Computed values

YGaCl$_6$ (space group Fm$\bar{3}$m)
functional: revPBE0
computed lowest direct band-gap energy E$_{dir}$: 4.405 eV

In3GaAl2As6 (space group Cm), +1.2% biaxial strain in the (001) plane
functional: DFT-HSE06
computed lowest direct band-gap energy E$_{dir}$: 1.111 eV
median optical transition energy E$_{med}$: 4.671 eV
energy difference ΔE with respect to the unstrained lattice: 2.438 meV/atom
average in-plane stress (tensile positive): 1.373 GPa

W$_3$S$_2$Se$_2$Te$_2$ (space group P3m1), (0001) plane strained biaxially by -3%
functional: TASK
remark: doubtful: the gap is so narrow that the bands may be crossed or inverted
computed lowest direct band-gap energy E$_{dir}$: 0.512 eV

PdSBr (space group C2/m), +3% biaxial strain parallel to (001), zero out-of-plane strain
functional: r²SCAN+rVV10
computed lowest direct band-gap energy E$_{dir}$: 1.026 eV

Sr$_2$ZnPAs (space group Cmc2$_1$), under an applied pressure of 4 GPa
functional: DFT-HSE06
computed lowest direct band-gap energy E$_{dir}$: 1.442 eV
median optical transition energy E$_{med}$: 4.427 eV

Mg$_3$Hg$_4$Se$_2$Te$_5$ (space group R3m), under an applied pressure of 6 GPa
functional: DFT-r2SCAN
computed lowest direct band-gap energy E$_{dir}$: 0.371 eV

LaGaO3 (space group Pm-3m)
functional: WC
computed lowest direct band-gap energy E$_{dir}$: 3.415 eV
observed: LaGaO3 (Pnma): band gap = 4.4 eV

Hg$_2$Cd$_4$S$_3$Se$_3$ (space group P3m1), (0001) plane strained biaxially by -0.8%
functional: B3LYP
computed lowest direct band-gap energy E$_{dir}$: 1.245 eV

carbon bisulfide (CS$_2$) (space group Cmce)
functional: DSH
computed lowest direct band-gap energy E$_{dir}$: 5.980 eV

BiLi₂RbCl₆ (space group No. 148)
functional: DFT-HSE06
computed lowest direct band-gap energy E$_{dir}$: 4.832 eV
directionally averaged hole effective mass (harmonic mean): 3.760 m_0

SrTi3O7 (space group P21/m), +2% uniaxial strain along [100], other dimensions held
functional: evGW0@r²SCAN
computed lowest direct band-gap energy E$_{dir}$: 5.213 eV

PbMg$_2$Zn$_2$SeTe$_4$ (space group Cm)
functional: optPBE-vdW
computed lowest direct band-gap energy E$_{dir}$: 1.357 eV

ordered In$_{0.2}$Al$_{0.8}$As$_{0.8}$Sb$_{0.2}$ (space group R3m), (0001) plane strained biaxially by +1%
functional: DFT-r2SCAN
computed lowest direct band-gap energy E$_{dir}$: 0.979 eV

C$_2$H$_9$N$_4$O$_4$As (space group Cc), cell parameters taken from C$_2$H$_9$N$_4$O$_4$P
functional: HSE06+D3
computed lowest direct band-gap energy E$_{dir}$: 6.502 eV

C$_{14}$H$_8$S$_2$ (space group P2$_1$/c)
functional: r²SCAN+D4
computed lowest direct band-gap energy E$_{dir}$: 2.815 eV
observed: optical gap = 3.25 eV (powder, absorption edge in diffuse reflectance)

TiGeO$_4$ (space group I$\bar{4}$)
functional: vdW-DF2
computed lowest direct band-gap energy E$_{dir}$: 3.811 eV